| compound | space group | system | lab value | functional | remark | result |
|---|---|---|---|---|---|---|
| Ti₂TaPt₃ | Imma | Mn_Ti defect (next to 8 Pt, 2 Ta and 2 Ti), 1 out of 12 | - | r²SCAN | - | largest single-site spin moment (m_max) 3.862 μ_B |
| Zr5RuFe4 | P4/mmm | (110) surface, 8.9 Å film | - | MACE-MPA-0 (machine-learned potential) | - | surface formation energy 1.80 J m-2 |
| RbGeH₃ (germylrubidium) | P2₁/m | - | - | GGA-PBEsol | - | vt (polycrystal) 1.537 km/s; Debye temperature from elastic constants 194.5 K |
| A15 Zr3Au | Pm-3n | Cu substituting for Au, 1 in 8 | - | GGA-PBEsol | - | substitutional energy 1.59 eV |
| MgCu2SiSe3Te | Cm | - | - | LDA | - | conduction-band effective mass 0.10 m0 |
| La2Ir4AlSn3 | P-4m2 | neutral Al-on-Ir antisite (site 3 of 3), 30-atom cell, from the pure elements | - | OFR2 | doubtful: it includes the strain energy of another functional's geometry | defect formation energy 0.66 eV |
| AgCu₄ (101) | P4/nmm | film thickness 10.7 Å | - | GGA-PBEsol | - | density of states N(E) averaged over approximately EF ± 0.2 eV 0.311 states/eV per atom |
| Hf₆NO | R-3 | V_N[0] defect, calculated in a cell of 32 atoms | - | r²SCAN | - | density of states N(E) averaged over approximately EF ± 0.4 eV 0.465 states/eV per atom |
| Fe3Sn | P63/mmc | - | ordered moment = 2.27 μB (single crystal, for Fe, 2 K, SQUID saturation magnetisation per Fe) | GGA-PBEsol | - | density of states N(E) averaged over approximately EF ± 0.4 eV 0.769 states/eV per atom; DOS spin polarization near EF -24.56 %; largest single-site spin moment (m_max) 2.213 μ_B |
| CaSn₂Te₃ (100) | Immm | film thickness 11.2 Å | - | HSE03 | - | electron affinity χ 3.68 eV |
| Hf₄ZnN₃ | P6₃/mmc | F_N defect (site 2 of 2), 1 out of 18 | - | r²SCAN | - | density of states N(E) averaged over approximately EF ± 0.4 eV 0.324 states/eV per atom |
| PbCdZn₂Se₄ (100) | I-4 | film thickness 9.2 Å | - | GGA-PBEsol | - | electron affinity χ 3.56 eV |
| Nb₄VMo₃Cr₁₆ | P-43m | - | - | MS-PBEl | doubtful: it includes the strain energy of another functional's geometry | mixing enthalpy with respect to F-43m NbVCr₄ and F-43m NbMoCr₄ 0.349 meV/atom |
| Sc3NiAl3Si2 | P-62m | (10-10) surface, 17.0 Å film | - | vdW-DF2 | - | density of states N(E) averaged over approximately EF ± 0.2 eV 0.443 states/eV per atom |
| SnSb₂Te₄ | R-3m | Bi_Sn defect, 1 out of 4 | - | rVV10 | - | substitutional energy 0.59 eV |
| tetragonal yttrium dicarbide | - | Ta_Y defect, 1 out of 8 | - | BEEF-vdW | - | density of states N(E) averaged over approximately EF ± 0.4 eV 0.274 states/eV per atom |